Calculated properties

1. zirconium triselenide (P2$_{1}$/m): PBEsol formation energy per atom -1.1 eV atom⁻¹
2. orthorhombic CsPbBr3 (Pnma): r2SCAN+D4 formation energy per atom -1.5 eV atom⁻¹
3. rock-salt LaS (Fm-3m): RPBE formation energy per atom -2.1 eV atom⁻¹ [lab value: formation enthalpy = -109 kcal/mol, or -2.36 eV/atom (298 K)]
4. Ni2MnIn (Fm-3m): r²SCAN formation energy per atom -0.2 eV atom⁻¹ [lab value: formation enthalpy = -97.99 kJ/mol, or -0.2539 eV/atom (298 K, direct reaction calorimetry)]
5. Ni2MnGa (Fm-3m): LDA formation energy per atom -0.2 eV atom⁻¹ [lab value: formation enthalpy = -119 kJ/mol (give or take 0.04, by high-temperature direct reaction calorimetry)]
6. Tl$_{6}$SI$_{4}$ (P4/mnc): HSE06, corrected for spin-orbit coupling formation energy per atom -0.6 eV atom⁻¹ [lab value: formation enthalpy = -595.1 kJ/mol, or -0.5607 eV/atom (298 K, EMF)]
7. osmium tetraoxide (C2/c): HSE06 formation energy per atom -0.8 eV atom⁻¹ [lab value: formation enthalpy = -93.6 kcal/mol (298 K)]
8. gallium monophosphide: PET-MAD (a learned potential that was trained on r2SCAN), at its own relaxed structure and not DFT's formation energy per atom -0.5 eV atom⁻¹ [lab value: formation enthalpy = -102 kJ/mol (cubic)]
9. potassium iodide (Fm-3m): rVV10 formation energy per atom -1.5 eV atom⁻¹ [lab value: formation enthalpy = -327.9 kJ/mol (compiled standard enthalpy)]
10. Cs$_{2}$MgSn$_{3}$Se$_{8}$ (P2$_{1}$2$_{1}$2$_{1}$): LAK formation energy per atom -0.8 eV atom⁻¹
11. CoGa3 (P42/mnm): MS2 formation energy per atom -0.2 eV atom⁻¹ [lab value: formation enthalpy = -117.6 kJ/mol (powder, 298 K, direct synthesis calorimetry)]
12. indium mononitride: PET-OMATPES (a learned potential that was trained on r2SCAN), at its own relaxed structure and not DFT's formation energy per atom -0.1 eV atom⁻¹ [lab value: formation enthalpy = -4.8 kcal/mol (298 K)]
13. ZnSnSb2 (I-42d): r2SCAN+D3 formation energy per atom -0.1 eV atom⁻¹
14. thenardite-type cadmium orthosilicate: r2SCAN+rVV10 formation energy per atom -2.1 eV atom⁻¹
15. full-Heusler Co$_{2}$FeGa: LAK formation energy per atom -0.2 eV atom⁻¹ [lab value: formation enthalpy = -103 kJ/mol, or -0.267 eV per atom (give or take 0.027, at 298 K, by direct synthesis calorimetry)]
16. Cd$_{4}$P$_{2}$I$_{3}$ (Pbca): r2SCAN+D3 formation energy per atom -0.4 eV atom⁻¹
17. beta-sodium ferrite: PBE formation energy per atom -1.5 eV atom⁻¹ [lab value: formation enthalpy = -698.3 kJ/mol (orthorhombic, 298 K)]
18. SrCd$_{2}$Sb$_{2}$ (P-3m1): RPBE formation energy per atom -0.5 eV atom⁻¹
19. CsErZnTe3 (Cmcm): BLYP formation energy per atom -1.2 eV atom⁻¹
20. zircon dysprosium orthovanadate: rVV10 formation energy per atom -3.2 eV atom⁻¹
21. magnetite (triiron tetraoxide) (Fd-3m): r2SCAN+D3 (remark: D3 may have made this false) formation energy per atom -1.7 eV atom⁻¹ [lab value: formation enthalpy = -1120.9 kJ/mol (magnetite, 298.15 K)]
22. orthorhombic perovskite terbium scandate: LAK formation energy per atom -3.8 eV atom⁻¹
23. rhombohedral trinickel disulphide: r2SCAN+rVV10 formation energy per atom -0.4 eV atom⁻¹ [lab value: formation enthalpy = -216.3 kJ/mol (hexagonal, 298 K)]
24. CaTe$_{2}$O$_{5}$ (P2$_{1}$/c): PBEsol formation energy per atom -1.7 eV atom⁻¹
25. BaIn$_{2}$O$_{4}$ (P2$_{1}$/c): PBEsol formation energy per atom -2.0 eV atom⁻¹
26. nitrate of potash phase II: r2SCAN+D4 formation energy per atom -1.1 eV atom⁻¹ [lab value: formation enthalpy = -493 kJ/mol, or -1.02 eV/atom (298 K)]
27. gamma-trisilicon tetranitride (Fd-3m): vdW-DF-cx formation energy per atom -1.1 eV atom⁻¹ [lab value: formation enthalpy = -776 kJ/mol (powder, oxide melt drop solution calorimetry)]
28. beta-lithium aluminide: PBE formation energy per atom -0.2 eV atom⁻¹ [lab value: formation enthalpy = -48.1 kJ/mol (298 K)]
29. burnt lime: BEEF-vdW formation energy per atom -3.0 eV atom⁻¹ [lab value: formation enthalpy = -151.7 kcal/mol (rock salt)]
30. perovskite europium manganite: PBEsol formation energy per atom -2.5 eV atom⁻¹
31. trigonal trimagnesium dibismuthide: PBE+D3 formation energy per atom -0.2 eV atom⁻¹ [lab value: formation enthalpy = -30.3 kcal/mol (298 K)]
32. kagome Fe$_{3}$Sn$_{2}$: PBE0 formation energy per atom 0.0 eV atom⁻¹